## MoN (space group P63/mmc), on the lattice of NbN
PBEsol results
D(E) averaged from about 0.2 eV below to about 0.2 eV above EF: 0.896 states/eV per atom
mean carrier speed at the Fermi energy: 3.397 10⁵ m/s

## Cu3Au-type Pt₃Zn
LAK results
V/N: 15.4 Å³ per atom
experiment: volume 14.75 Å³/atom (diffraction)

## trigonal Pt1 Se6 Sn1 V1 (space group P3m1)
r²SCAN results
remark: doubtful: it includes the strain energy of another functional's geometry
formation energy: -0.53 eV/atom

## monoclinic Ni5 Pd3 Si8 (space group Cm), +3% uniaxial strain along [001], other dimensions held
PBE results
average nearest-neighbor distance: 2.353 Å
shortest center-to-vertex distance in the Si coordination polyhedron: 2.261 Å
largest Si–ligand distance in the first coordination shell: 2.819 Å

## trigonal ordered Mg₀.₅Zn₀.₅O (space group P3m1)
PBE results
lowest optical-branch frequency at the BZ center (negative for an imaginary mode): 128.5 cm⁻¹
mean clamped-ion dielectric constant: 3.765

## NbMoPt6 (space group P-6m2), +1% uniaxial strain along [0001]
PBEsol results
D(E) averaged from about 0.2 eV below to about 0.2 eV above EF: 0.568 states/eV per atom
strain-induced change in total energy: 1.533 meV atom⁻¹
uniaxial normal stress (compression negative): 3.467 GPa

## monoclinic Co4 Hf1 Si4 Zr1 (space group C2/m), +0.75% uniaxial strain along [001]
PET-OMat-S (machine-learned potential) results
strain-induced change in total energy: 0.471 meV atom⁻¹
uniaxial normal stress (compression negative): 1.546 GPa

## rhombohedral Li2 Nb1 O6 Ta1 (space group R3), +1.5% biaxial strain in the (0001) plane
HSE06@PBE results
calculated lowest direct band-gap energy E_dir: 5.426 eV

## half-Heusler MgCuSb (space group F-43m), +0.75% biaxial strain in the (001) plane
PBEsol results
remark: without LO-TO splitting
highest optical phonon frequency at Γ: 220 cm⁻¹

## cubic dibarium silicide (space group Fm3̄m), -1.5% biaxial strain in the (001) plane
rSCAN results
V/N: 42.1 Å³ per atom

## trigonal O6 Ti1 Zr2 (space group P3̄m1)
rigid-ion Morse (force field) results
V/N: 10.7 Å³ per atom

## monoclinic Ge3 Ni3 Pd1 Si1 (space group Pm), +2.4% uniaxial strain along [100]
LDA results
unit cell dimension a: 5.458 Å
lattice parameter b: 3.372 Å
lattice parameter c: 5.774 Å
theoretical density: 8.259 g/cc
average nearest-neighbor distance: 2.334 Å
shortest center-to-vertex distance in the Ni coordination polyhedron: 2.276 Å

## In4GaYN6 (space group Cm)
GFN1-xTB (tight binding) results
lowest optical-branch frequency at the BZ center (negative for an imaginary mode): 47.79 cm⁻¹

## trigonal B1 N2 Sb1 (space group P3̄m1)
LDA results
calculated lowest direct band-gap energy E_dir: 2.206 eV

## Sr2CaMoO6 (space group Fm-3m), at 2 GPa
PBE results
remark: doubtful
orientationally averaged effective hole mass (harmonic average): 1.528 mₑ

## TaSi3C4 (space group Pm)
RPBE results
remark: doubtful: it includes the strain energy of another functional's geometry
formation energy: 0.57 eV/atom

## cubic perovskite BaRuO3 (space group Pm-3m), at 4 GPa
optB86b-vdW results
remark: doubtful
magnetization M: 0.23 Bohr magnetons per atom
experiment: BaRuO3 (3C cubic perovskite, Pm-3m) at ambient pressure: saturation moment per atom 0.16 μB

## tetragonal trimolybdenum phosphide (space group I4̄2m), -2.4% biaxial strain in the (001) plane
r²SCAN results
D(E) averaged from about 0.4 eV below to about 0.4 eV above EF: 0.645 states/eV per atom
strain-induced change in total energy: 24.68 meV atom⁻¹
average in-plane normal stress (+ tensile, − compressive): -11.51 GPa

## rhombohedral C1 N4 Zr5 (space group R3̄m), -0.8% biaxial strain in the (10-10) plane
PBEsol results
strain perpendicular to the (101̄0) plane: 0.604 %

## cubic strontium titanium trioxide, at 4.5 GPa
GW (G₀W₀@PBE) results
calculated bandgap energy: 3.37 eV
experiment: SrTiO3 (Pm-3m) at ambient pressure: band gap 3.2 eV (powder, photoelectrochemical photocurrent spectrum)

## monoclinic ordered Ga₁.₅Al₀.₅O₃ (space group Cm), +2% uniaxial strain along [010]
PBEsol results
strain-induced change in total energy: 3.310 meV atom⁻¹
uniaxial normal stress (compression negative): 5.271 GPa

## cubic Ag1 Cu2 In1 (space group F4̄3m)
PET-OMat-S (machine-learned potential) results
V/N: 15.9 Å³ per atom

## orthorhombic zinc metasilicate (space group Imm2), -2% uniaxial strain along [010]
PBE results
V/N: 8.9 Å³ per atom
experiment: unstrained ZnSiO3 (C2/c): volume 11.05 Å³/atom (diffraction)

## tetragonal Co1 Ni1 Si4 (space group P4/mmm), -3% biaxial strain in the (001) plane
CHGNet 0.3.0 (machine-learned potential) results
strain-induced change in total energy: 8.888 meV atom⁻¹
average in-plane normal stress (+ tensile, − compressive): -3.495 GPa

## trigonal Cl1 Pb2 Sb1 (space group P3m1)
PET-MAD-S 1.6 (machine-learned potential) results
lowest optical-branch frequency at the BZ center (negative for an imaginary mode): 43.24 cm⁻¹

## orthorhombic Hf1 O8 Ta1 Ti2 (space group Pmmm), on the lattice of HfTi2VO8
PBE results
remark: doubtful
D(E) averaged from about 0.4 eV below to about 0.4 eV above EF: 0.316 states/eV per atom

## orthorhombic Cu1 Fe1 H4 (space group Cmmm)
PBEsol results
theoretical density: 5.050 g/cc
average nearest-neighbor distance: 1.661 Å
unit cell dimension a: 5.588 Å
lattice parameter b: 5.901 Å
lattice parameter c: 2.461 Å
mean bond length between the H site and its 3 nearest neighbours: 1.695 Å

## tetragonal Hf2 Se8 Ti1 Zr1 (space group P4̄2m)
PBEsol results
remark: without LO-TO splitting
highest optical phonon frequency at Γ: 257 cm⁻¹

## monoclinic C1 Hf2 N3 Ti2 (space group Cm), +0.8% biaxial strain in the (001) plane
r²SCAN results
unit cell dimension a: 10.39 Å
lattice parameter b: 3.154 Å
lattice parameter c: 5.402 Å
theoretical density: 9.653 g/cc
average nearest-neighbor distance: 2.186 Å
shortest center-to-vertex distance in the N coordination polyhedron: 2.186 Å

## tetragonal Fe2 Ni1 (space group I4/mmm), started as Fmmm
PBE results
D(E) averaged from about 0.2 eV below to about 0.2 eV above EF: 0.795 states/eV per atom
mean carrier speed at the Fermi energy: 3.584 10⁵ m/s
highest spin magnetic moment among all atomic sites: 2.644 μ_B
relative energy vs. the I4/mmm polymorph: 0.00 meV atom⁻¹

## Sn4S5SeTe2 (space group Cm)
PET-OMAD-S (machine-learned potential) results
lowest optical-branch frequency at the BZ center (negative for an imaginary mode): 50.19 cm⁻¹

## hexagonal Cs2 N2 Te1 Zn3 (space group P6/mmm)
PBE results
calculated bandgap energy: 0.28 eV